Calculated properties

Calculations on tetragonal nickel tantalate (P4<sub>2</sub>/mnm, #136) (spins alternating (001) planes) with revTPSS yield a highest spin magnetic moment among all atomic sites of 1.578 μB. As measured, NiTa2O6 (P42/mnm) has an ordered moment of 1.6 μB (for Ni, 1.5 K, neutron powder diffraction).